First-principles data

Within DFT (PBEsol), rhombohedral Ge3N8Si2Zr (R-3m) is found to have a calculated maximum gap around the Fermi energy of 1.123 eV and a calculated energy gap between occupied and unoccupied states of 1.123 eV.
When undoped O2Th (fluorite (cubic), Fm-3m) is measured, the band gap is 5.4 eV (single crystal, spectroscopic ellipsometry). Within DFT (PBEsol), a neutral oxygen monovacancy (V_O) (3-fold site) in cotunnite-type O2Th (24-atom cell) is found to have a calculated maximum gap around the Fermi energy of 2.790 eV and a calculated energy gap between occupied and unoccupied states of 0.377 eV.
A neutral nitrogen monovacancy (V_N) in cubic Ge3N4 (I-43d) (28-atom cell) was studied in DFT (PBEsol), where its calculated maximum gap around the Fermi energy equals 0.761 eV and its calculated energy gap between occupied and unoccupied states equals 0.000 eV.
When BrIn (Cmcm) is measured, the band gap is 2.13 eV (an indirect exciton gap, at 2 K, by wavelength-modulated absorption, on a single crystal). Within DFT (PBEsol), orthorhombic BrIn (Cmcm) is found to have a calculated maximum gap around the Fermi energy of 0.973 eV and a calculated energy gap between occupied and unoccupied states of 0.973 eV.
In experiments on S2W (P63/mmc), the band gap is 1.3 eV (2H, bulk). hexagonal S2W (P6_3/mmc) was studied in rev-vdW-DF2, where its calculated maximum gap around the Fermi energy equals 0.844 eV and its calculated energy gap between occupied and unoccupied states equals 0.844 eV.
A neutral La vacancy in Ba2LaNbO6 (C2/m) (40-atom cell) was studied in HSE03, where its calculated maximum gap around the Fermi energy equals 2.269 eV, its calculated energy gap between occupied and unoccupied states equals 0.090 eV, its net spin magnetisation per cell equals 3 μ_B and its maximum atom-resolved spin moment equals 0.617 μ_B.
Within HSEsol, lithium on the germanium site (Li_Ge) in cubic ordered Si0.75Ge0.25C (P-43m) (1 in 4) is found to have a calculated maximum gap around the Fermi energy of 0.916 eV, a calculated energy gap between occupied and unoccupied states of 0.769 eV, a net spin magnetisation per cell of 2.999 μ_B and a maximum atom-resolved spin moment of 0.306 μ_B.
Within DFT (PBEsol), a neutral silicon monovacancy (V_Si) (site 2 of 2) in tetragonal ordered Hf0.5Zr0.5SiO4 (I-4m2) (36-atom cell) is found to have a calculated maximum gap around the Fermi energy of 3.743 eV and a calculated energy gap between occupied and unoccupied states of 0.000 eV.
Co substituting for Al in Sc3InAlN5 (R3m) (1 in 4) was studied in revPBE, where its calculated maximum gap around the Fermi energy equals 1.074 eV and its calculated energy gap between occupied and unoccupied states equals 1.074 eV.
Within DFT (PBE), a neutral oxygen monovacancy (V_O) (2-fold site) in rhombohedral Ga3O7P (R3m) (33-atom cell) is found to have a calculated maximum gap around the Fermi energy of 2.849 eV and a calculated energy gap between occupied and unoccupied states of 2.849 eV.
Within HSE06@PBE, tetragonal ordered CdS0.5Se0.5 (P-4m2) (under +1.5% of biaxial strain in the (001) plane) is found to have a calculated maximum gap around the Fermi energy of 1.591 eV and a calculated energy gap between occupied and unoccupied states of 1.591 eV.
Within DFT (PBEsol), a neutral lanthanum-on-yttrium antisite (La_Y) in rhombohedral Al2LaO6Y (R32) (40-atom cell) is found to have a calculated maximum gap around the Fermi energy of 4.426 eV and a calculated energy gap between occupied and unoccupied states of 4.426 eV.
Experimentally, MgO3Zn2 (alloy, P63mc) has a band gap of 3.99 eV (film, optical transmission). Within PBE0, tetragonal MgO3Zn2 (I-4m2) (under -2.4% of biaxial strain in the (001) plane) is found to have a calculated maximum gap around the Fermi energy of 3.874 eV and a calculated energy gap between occupied and unoccupied states of 3.874 eV.
Within DFT (r2SCAN), arsenic on the sulfur site (As_S) in a sheet of ordered WSe1.5S0.5 (25% As) (remark: doubtful: the moment doesn't fit the electron count, so bands are partly filled on this k-mesh) is found to have a calculated maximum gap around the Fermi energy of 1.558 eV and a calculated energy gap between occupied and unoccupied states of 0.000 eV.
Measurements on MgN2Si (Pna21) find a band gap of 5.6 eV (X-ray emission and absorption). chalcopyrite MgN2Si was studied in DFT (PBEsol), where its calculated maximum gap around the Fermi energy equals 3.358 eV and its calculated energy gap between occupied and unoccupied states equals 3.358 eV.
Within DFT (r2SCAN), a neutral arsenic monovacancy (V_As) (next to 1 Al and 3 B) in trigonal Al3As2BP2 (P3m1) (32-atom cell) is found to have a calculated maximum gap around the Fermi energy of 0.524 eV and a calculated energy gap between occupied and unoccupied states of 0.524 eV.
In experiments on CdTe (P63mc), the band gap is 1.47 eV (film, UV-Vis absorption). A neutral tellurium-on-cadmium antisite (Te_Cd) in hexagonal CdTe (36-atom cell) was studied in DFT (PBEsol) (remark: doubtful), where its calculated maximum gap around the Fermi energy equals 0.396 eV.
rhombohedral ordered Na0.5Li0.5TaO3 (R3) was studied in mBJ, where its calculated maximum gap around the Fermi energy equals 4.671 eV and its calculated energy gap between occupied and unoccupied states equals 4.671 eV.
Measurements on WMoS2Se2 (alloy, P63/mmc) find an optical gap of 1.74 eV (nanostructure, UV-Vis absorbance). Within DFT-LDA, WMoS2Se2 (P3m1) is found to have a calculated maximum gap around the Fermi energy of 0.691 eV and a calculated energy gap between occupied and unoccupied states of 0.691 eV.
Within mBJ, nitrogen on the carbon site (N_C) (site 3 of 5) in rhombohedral ordered Sn0.2Si0.8C (R3m) (20% N) is found to have a calculated maximum gap around the Fermi energy of 1.325 eV and a calculated energy gap between occupied and unoccupied states of 0.000 eV.
monoclinic ordered Sn0.5GeSi1.5N4 (Pm) was studied in PBE0, where its calculated maximum gap around the Fermi energy equals 4.495 eV and its calculated energy gap between occupied and unoccupied states equals 4.495 eV.
orthorhombic ordered Hf0.25Ti0.75O2 (C222) was studied in DFT (PBEsol), where its calculated maximum gap around the Fermi energy equals 2.280 eV and its calculated energy gap between occupied and unoccupied states equals 2.280 eV.
Within DFT (PBEsol), a neutral potassium monovacancy (V_K) in cubic CsH6KMn (F-43m) (36-atom cell) is found to have a calculated maximum gap around the Fermi energy of 1.362 eV and a calculated energy gap between occupied and unoccupied states of 0.000 eV.
Within r2SCAN+D3(BJ), a neutral Be vacancy in BeBr2 (Ibam) (30-atom cell) is found to have a calculated maximum gap around the Fermi energy of 3.598 eV and a calculated energy gap between occupied and unoccupied states of 1.688 eV.
monoclinic ordered Ge2.5Si0.5N4 (Pm) was studied in PBE0@PBE, where its calculated maximum gap around the Fermi energy equals 4.761 eV and its calculated energy gap between occupied and unoccupied states equals 4.761 eV.
Within hybrid DFT (HSE06), rhombohedral ordered Sn0.25Si0.75 (R3m) is found to have a calculated maximum gap around the Fermi energy of 0.732 eV and a calculated energy gap between occupied and unoccupied states of 0.732 eV.
Within r2SCAN+rVV10, a neutral gallium monovacancy (V_Ga) (next to 3 As and 1 Sb) in trigonal Al3As5Ga3Sb (P3m1) (48-atom cell) is found to have a calculated maximum gap around the Fermi energy of 0.307 eV and a calculated energy gap between occupied and unoccupied states of 0.000 eV.
Within HSE06@PBE, rhombohedral ordered ZnSn0.5Ge0.5O3 (R3) is found to have a calculated maximum gap around the Fermi energy of 2.867 eV and a calculated energy gap between occupied and unoccupied states of 2.867 eV.
trigonal LuO3Y (P3m1) (under +1% of biaxial strain in the (0001) plane) was studied in HSEsol, where its calculated maximum gap around the Fermi energy equals 5.822 eV and its calculated energy gap between occupied and unoccupied states equals 5.822 eV.
monoclinic LuO7ScSi2 (C2) was studied in hybrid DFT (HSE06), where its calculated maximum gap around the Fermi energy equals 6.606 eV and its calculated energy gap between occupied and unoccupied states equals 6.606 eV.
Experimentally, undoped In0.5Ga0.25Al0.25P (alloy, F-43m) has a band gap of 2.25 eV (disordered alloy, at direct-indirect crossover composition). Cadmium on the aluminum site (Cd_Al) in tetragonal ordered In0.5Ga0.25Al0.25P (P-4m2) (1 in 4) was studied in DFT-LDA, where its calculated maximum gap around the Fermi energy equals 0.933 eV and its calculated energy gap between occupied and unoccupied states equals 0.000 eV.
Within hybrid DFT (HSE06), tetragonal Ba2S3 (I4_1md) is found to have a calculated maximum gap around the Fermi energy of 2.624 eV and a calculated energy gap between occupied and unoccupied states of 2.624 eV.